Simulation summary

La2GeI2 (R-3m) by MACE-MPA-0+D3(BJ) (machine-learned potential) → Voigt–Reuss–Hill shear modulus 12.86 GPa, isotropic Young's modulus in the Voigt–Reuss–Hill (VRH) scheme 33.18 GPa, c11 53.52 GPa, c12 18.00 GPa, c13 12.36 GPa, c33 45.81 GPa
VWN2 (P-6m2) by PBE → cell volume per atom 9.5 Å³ per atom
hexagonal Na₂SeO (P6̄m2, no. 187), 5 GPa by LDA → cell volume per atom 15.8 Å³ per atom
trigonal lanthanum silver oxysulfide (P3m1, no. 156), +1.2% uniaxial deformation along [11̄00] by PET-OMAD-S (machine-learned potential) → cell volume per atom 21.4 Å³ per atom [experiment: unstrained LaAgOS (P4/nmm): volume = 18.53 Å³/atom (diffraction)]
trigonal Nb₂TaVN₄ (P3m1, no. 156), P3m1 ordering, 9% unlike pairs by PBEsol → density of states within about 0.4 eV of the Fermi energy 0.175 states/eV per atom
trigonal BiSnNiAu (P3m1, no. 156) by PBEsol → ρ 11.75 g/cm³, average nearest-neighbor distance ⟨d_NN⟩ 2.649 Å, cell length a 4.214 Å, unit-cell edge length c 5.362 Å, avg. NN distance at the Ni site (8 neighbors) 2.685 Å
monoclinic silica (C2/c, no. 15), (010) in-plane biaxial strain of -1.6% by Tersoff (force field) → ΔE vs. the undeformed cell 3.058 meV/atom, average in-plane normal stress (+ tensile, − compressive) -1.936 GPa
monoclinic Al₃Ga₂InN₆ (Cm, no. 8), +3% uniaxial deformation along [100] by PBEsol → maximum distance from Ga to its first-shell neighbors 1.993 Å, strain averaged over the two transverse directions -0.746 %
trigonal BiGaInAg₉ (P3m1, no. 156) by AM05 → density of states within about 0.4 eV of the Fermi energy 0.315 states/eV per atom
HgHF (F-43m) by PBE → formation energy per atom -0.27 eV/atom
orthorhombic hafnium silicate (Cmmm, no. 65), uniaxially strained by +1.5% along [001], zero transverse strain by PBE (remark: without LO-TO splitting) → highest Γ-point phonon frequency 817 cm^-1 [experiment: unstrained HfSiO4 (I41/amd): highest zone-centre phonon = 1018 cm⁻¹ (Raman spectroscopy)]
Hf2CN (P4/mmm), -0.8% biaxial strain in the (001) plane by PBE (remark: without LO-TO splitting) → highest Γ-point phonon frequency 549 cm^-1